C20H17N3O3 (space group P1), at 0.5 GPa by r2SCAN+D3(BJ) -> volume 9 Å³/atom; vs expt.: C20H17N3O3 (P1) at ambient pressure: volume = 10.45 Å³/atom (293 K, diffraction)
AuNi2Ta2 (space group P4/mbm) by EAM (force field) -> bulk modulus 217 GPa
TiZrHf2Si4 (space group Pm) by PBEsol -> volume 16 Å³/atom
GaY2MgO (space group P4/mmm) by HSE06 -> calculated band gap 0.0 eV
Pt5Ti3 (space group P2/m) by PBEsol -> energy of formation -0.9 eV/atom
C28H26Sn2 (space group P-1) by SevenNet-0+D3(BJ) (machine-learned potential) -> bulk modulus 10 GPa
CsIO3 (space group R3m), -2.4% biaxial strain in the (0001) plane, other dimensions held by r²SCAN -> lowest optical phonon at the zone centre (negative if imaginary) 86.57 cm⁻¹
ZrHfSeO5 (space group Pm) by RPA@r2SCAN -> energy of formation -2.5 eV/atom
LiLaSrSTe2 (space group Cmcm) by PET-OMAD-S (machine-learned potential) -> shear modulus (Hill average) 23.05 GPa, Young's modulus (Hill average) 58.01 GPa, Poisson's ratio (Hill average) 0.259, longitudinal speed of sound in a polycrystal 3.721 km/s, transverse speed of sound in a polycrystal 2.123 km/s, elastic Debye temperature 230.8 K
Co7Cr (space group P-6m2) by MACE-MPA-0 (machine-learned potential) -> lowest optical phonon at the zone centre (negative if imaginary) 122.1 cm⁻¹
PtCs2C6N6 (space group P-31m) by PBEsol -> volume 26 Å³/atom
C5H7Br2N5 (space group Pnma), on the lattice of C5H7Cl2N5 by TASK -> mean electron mass 2.59 m_e
Pb2Cd3Se5 (space group Imm2), in the Cd3Hg2Se5 lattice by HSE06 -> calculated band gap 1.7 eV
AlCo3Nb2 (space group P4/mmm), ε_biax = +4.5% in the (110) plane by HSE06 -> density of states within about 0.2 eV of the Fermi level 0.471 states/eV per atom
MnCuRbTe2 (space group I-4m2) by WC -> net moment 1.0 μB/atom
BiCu3Te4 (space group P-43m) by MACE-MPA-0 (machine-learned potential) -> lowest optical phonon at the zone centre (negative if imaginary) 35.81 cm⁻¹
Pb4SSe2Te (space group C2/m) by r²SCAN -> shortest distance from S to its first shell of neighbours 3.029 Å, longest distance from S to its first shell of neighbours 3.066 Å
Au2SrSiS4 (space group I222) by r²SCAN -> hole mass (harmonic mean over directions) 0.529 m_e
Sr2Pd4As3 (space group I-4m2), +1% biaxial strain in the (001) plane, other dimensions held by PET-OMat-S (machine-learned potential) -> energy relative to the unstrained cell 2.155 meV/atom, mean in-plane stress, positive in tension 1.590 GPa
CdPbSTe (space group R3m), at 1 GPa by vdW-DF-cx -> volume 26 Å³/atom
AlGa3BP5 (space group R3m) by GFN1-xTB (tight binding) -> bulk modulus 80 GPa
Hf4C2AsSe (space group P-6m2) by TPSS (remark: doubtful: it includes the strain energy of another functional's geometry) -> energy of formation -1.2 eV/atom
Mo2W2Se3Te5 (space group Cm), at 2 GPa by evGW0@r2SCAN -> calculated smallest direct gap 1.415 eV
MgSnPbTe3 (space group C2) by AK13 -> median energy of the optical transitions 2.692 eV
Mo2VTiO6 (space group R3), +2% axial strain in the [0001] direction by PBEsol -> density of states within about 0.2 eV of the Fermi level 0.548 states/eV per atom, largest spin moment on one atom 0.910 μB
BiSnTe3 (space group P21/m) by rev-vdW-DF2 -> volume 34 Å³/atom
COTe (space group R3m) by G0W0+BSE -> binding energy of the lowest direct exciton 2.812 eV, energy of the lowest bright exciton 5.451 eV, refractive index at 589 nm with excitons 1.734
Ga2In5Sb7 (space group R3m) by MACE-MPA-0 (machine-learned potential) -> energy of formation -0.1 eV/atom
Ta3HfSi2C6 (space group P3m1) by r²SCAN -> volume 13 Å³/atom
ScRhCoSi2 (space group C2) by r²SCAN -> density of states within about 0.4 eV of the Fermi level 0.469 states/eV per atom, energy relative to the I-4m2 order -8.056 meV/atom
CaHF (calcium hydride fluoride) (space group P4/nmm) by SCAN+rVV10 -> onset of strong absorption (10 per μm) 4.630 eV, reflectance at 589 nm 7.089 %, refractive index at 589 nm 1.726, extinction coefficient at 589 nm 0.000, refractive index at 193 nm 1.872, extinction coefficient at 193 nm 0.750
Co2Ag3Cu2 (space group C2/m) by TM -> net moment 0.5 μB/atom